First-principles data

YMnTe3 (P-1, #2) by r²SCAN+rVV10 -> average volume per atom 34.7 Å³/atom
Ta6GeBi (P4/nmm, #129) by r²SCAN -> average volume per atom 19.8 Å³/atom
Ba2YO4 (I4/mmm, #139) by r²SCAN -> average volume per atom 18.4 Å³/atom
TiGe (Pnma, #62) by r²SCAN -> average volume per atom 15.9 Å³/atom
SnNbSe4 (P2/m, #10) by r²SCAN+rVV10 -> average volume per atom 24.1 Å³/atom
Ti2GaSi (P21, #4) by r²SCAN -> average volume per atom 15.5 Å³/atom
Re(NH3)2O(OH)2·2H2O (C2, #5) by r²SCAN+rVV10 -> average volume per atom 7.2 Å³/atom
lanthanum aluminate (I4/mcm, #140) by r²SCAN -> average volume per atom 10.9 Å³/atom [experiment: LaAlO3 (Pm-3m): volume 11.11 Å³/atom (diffraction)]